Task: estimate the vdW-DF-cx result for a neutral Zn vacancy (VZn) in tetragonal ZnPbO₂ [No. 129] (32 atoms per supercell, pure elements as reference) (remark: doubtful: it includes the strain energy of another functional's geometry).
Answer: formation energy 3.20 eV

Task: estimate the DFT-LDA result for a (110) slab of zincblende cadmium telluride [No. 216] (d_slab = 7.0 Å).
Answer: calculated minimum direct band gap 1.310 eV
In the lab, bulk CdTe (F-43m) shows a band gap of 1.5 eV (bulk).

Task: estimate the GGA-PBE result for a 2D sheet of 3R-tungsten disulphide (3 layers thick) (remark: doubtful).
Answer: electron band mass 0.30 m₀

Q: What does r²SCAN give for a neutral Pt vacancy (next to 6 Ga and 6 Pt) in Pt5Ga3 [Cmmm] (32-atom cell, Ga-rich)?
A: The formation energy is 0.23 eV.

Q: What does PET-OMat-S (machine-learned potential) give for a substitutional As impurity at the Te site (AsTe) (site 1 of 2) in trigonal ordered ZrS₀.₅Se₀.₅Te [No. 156] (1-in-8 replacement) (remark: doubtful: it includes the strain energy of another functional's geometry)?
A: The ΔE_sub is 0.68 eV.

Q: What does GGA-PBEsol give for a (112̄0) slab of rhombohedral NbCuO₃ [No. 167] (d_slab = 5.1 Å)?
A: The ⟨dNN⟩ is 1.862 Å, the vertical distance between the film's topmost and bottommost nuclei is 4.670 Å and the separation of the closest pair of atoms is 1.798 Å.

Task: estimate the GGA-PBEsol result for a substitutional Hg impurity at the Al site (HgAl) in MoSi2-type Al₂Os ((001)-oriented, in-plane biaxial strain of -1.6%, 1 of 32 sites doped) (remark: doubtful).
Answer: net spin magnetization integrated over the cell 0.003 μ_B and maximum atom-resolved spin moment 0.000 μ_B

Task: estimate the GGA-PBEsol result for a neutral Li vacancy (14-fold site) in alpha-LiH2N [I-4] (32-atom cell).
Answer: net spin magnetization integrated over the cell 1 μ_B and maximum atom-resolved spin moment 0.077 μ_B

Task: estimate the GGA-PBE result for a (111) slab of cubic FeSr₂H₆ [No. 225] (d_slab = 12.9 Å) (remark: doubtful).
Answer: vertical distance between the film's topmost and bottommost nuclei 10.59 Å and separation of the closest pair of atoms 1.617 Å

Q: What does r²SCAN+D3(BJ)+SOC give for a (112̄0) slab of rhombohedral ordered Sn₂.₅Ge₀.₅C₂ [No. 160] (d_slab = 3.7 Å)?
A: The calculated bandgap is 0.87 eV.

Q: What does DFT-LDA give for rhombohedral lanthanum aluminum oxide?
A: The calculated bandgap is 3.77 eV.
When LaAlO3 (R-3c) is measured, the band gap is 5.6 eV (perovskite).

Task: estimate the r²SCAN result for a neutral Sn vacancy (VSn) in cubic ordered Sn₀.₂₅Si₀.₇₅C [No. 215] (calculated in a cell of 64 atoms).
Answer: mean outward relaxation of the nearest neighbours around the defect 0.001 Å and greatest distance moved by any host atom 0.051 Å

Q: What does GGA-PBE give for MnNi2In [Fm-3m]?
A: The atomic volume is 13.9 A^3/atom.
Experiment gives it a volume of 14.01 Å³/atom (diffraction).

Q: What does SCAN give for a neutral In-on-Sb antisite defect (InSb) (site 1 of 6) in triclinic AlGa₃In₂Sb₆ [No. 1] (24 atoms per supercell, pure elements as reference) (remark: doubtful: it includes the strain energy of another functional's geometry)?
A: The formation energy is 0.98 eV.

Task: estimate the PBE+D3(BJ) result for monoclinic B₈P₃N₅ [No. 8] (remark: doubtful: it includes the strain energy of another functional's geometry).
Answer: mixing energy relative to BN and BP in the P63mc structure 472.4 meV/atom

Task: estimate the DFT-LDA result for a (110) slab of L10 NiCo (d_slab = 10.3 Å).
Answer: vacuum work function 5.17 eV

Task: estimate the PET-OMAD-S (machine-learned potential) result for trigonal Cu₆Br₅Cl [No. 157].
Answer: B0 56 GPa

Task: estimate the GGA-PBEsol result for a (110) slab of L10 PtCo [No. 123] (d_slab = 7.5 Å).
Answer: ⟨dNN⟩ 2.534 Å, vertical distance between the film's topmost and bottommost nuclei 5.597 Å and separation of the closest pair of atoms 2.518 Å

Q: What does AM05 give for Cu8O2SeS [F-43m]?
A: The calculated bandgap is 1.19 eV.

Task: estimate the WC result for a neutral Ta vacancy (Vac(Ta)) (site 2 of 2) in orthorhombic VTa₃O₈ [No. 65] (24 atoms per supercell, pure elements as reference) (remark: doubtful: it includes the strain energy of another functional's geometry).
Answer: formation energy 3.54 eV

Q: What does GGA-PBEsol give for a (100) slab of tetragonal SnSi₂ [No. 139] (d_slab = 5.0 Å) (remark: doubtful)?
A: The density of electronic states g(E) within roughly 0.2 eV on either side of the Fermi level is 0.345 states/eV per atom.

Task: estimate the PBE0@PBE result for a (112̄0) slab of trigonal ordered Mg₀.₅Cd₀.₅S₀.₅Se₀.₅ [No. 156] (d_slab = 10.4 Å).
Answer: IP 6.88 eV

Q: What does r²SCAN give for a substitutional Ag impurity at the Zn site (AgZn) in rhombohedral ordered Mg₀.₈Zn₀.₂O [No. 166] (1-in-4 replacement)?
A: The net spin magnetization integrated over the cell is 1 μ_B and the maximum atom-resolved spin moment is 0.427 μ_B.

Task: estimate the GLLB-SC result for a 2D sheet of molybdite (molybdic oxide) (1 ML).
Answer: calculated bandgap 3.24 eV
In experiments on bulk MoO3 (Pnma), the band gap is 2.9 eV.